We ran r2SCAN on indium aluminum nitride (InAl3N4) (space group P3m1) (at the lattice parameters of InGa3N4) (remark: without LO-TO splitting) and found that its highest optical phonon frequency at Γ is 773 1/cm.
When Ge3Si3N8 (space group R3) is calculated with PBEsol (remark: without LO-TO splitting), the highest optical phonon frequency at Γ is 902 1/cm.
We ran SevenNet-l3i5 (machine-learned potential) on Hf2Sn2S7Se (space group Cm) (remark: without LO-TO splitting) and found that its highest optical phonon frequency at Γ is 309 1/cm.
We ran PBEsol on silver copper bromide (Ag2CuBr3) (space group P-3m1) (remark: without LO-TO splitting) and found that its highest optical phonon frequency at Γ is 146 1/cm.
We ran PET-OMat-S+D3(BJ) (machine-learned potential) on wurtzite CdSe (space group P63mc) (+1% strain along the [0001] axis, no transverse cell relaxation) (remark: without LO-TO splitting) and found that its highest optical phonon frequency at Γ is 182 1/cm.
We ran r²SCAN+D3(BJ) on trigonal Te (space group P3121) (remark: without LO-TO splitting) and found that its highest optical phonon frequency at Γ is 138 1/cm. Measurements on it find a highest zone-centre phonon of 141.1 cm⁻¹ (hexagonal (trigonal) tellurium, Raman).
When In2SiS (space group R3m) is calculated with LDA (remark: without LO-TO splitting), the highest optical phonon frequency at Γ is 335 1/cm.
When rutile FeF2 (space group P42/mnm) (+1.12% [110]/[001] shear strain) is calculated with PBE (remark: without LO-TO splitting), the highest optical phonon frequency at Γ is 460 1/cm. Experimentally, unstrained FeF2 (P42/mnm) has a highest zone-centre phonon of 496 cm⁻¹ (polarized Raman scattering at room temperature).
When indium aluminum nitride (In3Al5N8) (space group Pm) (at the lattice parameters of Ga3Al5N8) is calculated with PBEsol (remark: without LO-TO splitting), the highest optical phonon frequency at Γ is 897 1/cm.
When Sr2CaMoO6 (space group I4/m) is calculated with PET-OMAD-S (machine-learned potential) (remark: without LO-TO splitting), the highest optical phonon frequency at Γ is 792 1/cm.
When spinel Co2TiO4 (space group Fd-3m) is calculated with PBEsol (remark: without LO-TO splitting), the highest optical phonon frequency at Γ is 714 1/cm. When Co2TiO4 (alloy, Fd-3m) is measured, the highest zone-centre phonon is 701.8 cm⁻¹ (Raman).
We ran PBE+D3(BJ) on rock-salt AgCl (remark: without LO-TO splitting) and found that its highest optical phonon frequency at Γ is 117 1/cm. In experiments on AgCl (Fm-3m), the highest zone-centre phonon is 105 cm⁻¹ (290 K, far-infrared reflection).
We ran revPBE on kesterite Cu2ZnSnS4 (remark: without LO-TO splitting) and found that its highest optical phonon frequency at Γ is 315 1/cm. Experimentally, Cu2ZnSnS4 (I-4) has a highest zone-centre phonon of 352 cm⁻¹ (single crystal, polarised Raman scattering).
When bismuth oxide (Bi2O3) (space group Fd-3m) is calculated with LDA (remark: without LO-TO splitting), the highest optical phonon frequency at Γ is 585 1/cm.
When titanium nitride (TiN) is calculated with PBEsol (remark: without LO-TO splitting), the highest optical phonon frequency at Γ is 536 1/cm.
We ran PET-OMat-S (machine-learned potential) on GdYPt2Sn2 (space group R3m) (remark: without LO-TO splitting) and found that its highest optical phonon frequency at Γ is 150 1/cm.
When CoNi3GeSi3 (space group Pm) is calculated with PBEsol (remark: without LO-TO splitting), the highest optical phonon frequency at Γ is 417 1/cm.
We ran PBE on lithium copper mercury iodide (LiCuHgI4) (space group P222) (remark: without LO-TO splitting) and found that its highest optical phonon frequency at Γ is 280 1/cm.
We ran PBE on rock-salt BaSe (space group Fm-3m) (remark: without LO-TO splitting) and found that its highest optical phonon frequency at Γ is 100 1/cm. Measurements on it find a highest zone-centre phonon of 100 cm⁻¹ (infrared reflection TO mode).
When InTe (space group P63/mmc) (-3.6% biaxial strain in the (0001) plane, other dimensions held) is calculated with PBEsol+D3(BJ) (remark: without LO-TO splitting), the highest optical phonon frequency at Γ is 233 1/cm.
We ran MACE-MPA-0 (machine-learned potential) on CsZnAs3O6 (space group R3) (remark: without LO-TO splitting) and found that its highest optical phonon frequency at Γ is 777 1/cm.
We ran PBE+D3(BJ) on WMoS2Se2 (space group P-6m2) (biaxially strained by -3% in the (0001) plane) (remark: without LO-TO splitting) and found that its highest optical phonon frequency at Γ is 470 1/cm.
When Mg2Zn2SSe3 (space group P3m1) (biaxially strained by +0.5% in the (0001) plane) is calculated with PBEsol (remark: without LO-TO splitting), the highest optical phonon frequency at Γ is 335 1/cm.
We ran PBE on Ga2AlN2Sb (space group P3m1) (remark: without LO-TO splitting) and found that its highest optical phonon frequency at Γ is 678 1/cm.
We ran PBEsol on wurtzite-stannite Ag2ZnSnS4 (remark: without LO-TO splitting) and found that its highest optical phonon frequency at Γ is 344 1/cm.
When ZrW2 (space group Fd-3m) (-3.6% biaxial strain in the (001) plane, other dimensions held) is calculated with EAM (force field) (remark: without LO-TO splitting), the highest optical phonon frequency at Γ is 304 1/cm.
We ran PET-OMAD-S (machine-learned potential) on tin tungsten selenide (SnWSe5) (space group I4mm) (remark: without LO-TO splitting) and found that its highest optical phonon frequency at Γ is 310 1/cm.
We ran PBE on aluminum titanium tantalum oxide (AlTiTaO6) (space group P42nm) (remark: without LO-TO splitting) and found that its highest optical phonon frequency at Γ is 824 1/cm.
When CuAu-ordered Ga2SbAs (biaxially strained by +1.6% in the (110) plane) is calculated with AM05 (remark: without LO-TO splitting), the highest optical phonon frequency at Γ is 233 1/cm.
When Ni3Ag2Cu7 (space group P-4m2) is calculated with PET-OMat-S (machine-learned potential) (remark: without LO-TO splitting), the highest optical phonon frequency at Γ is 246 1/cm.
When ruthenium iron selenide (RuFeSe4) (space group P2/m) is calculated with MACE-MPA-0 (machine-learned potential) (remark: without LO-TO splitting), the highest optical phonon frequency at Γ is 233 1/cm.
We ran SevenNet-l3i5 (machine-learned potential) on W3CrO12 (space group P4/mmm) (remark: without LO-TO splitting) and found that its highest optical phonon frequency at Γ is 1041 1/cm.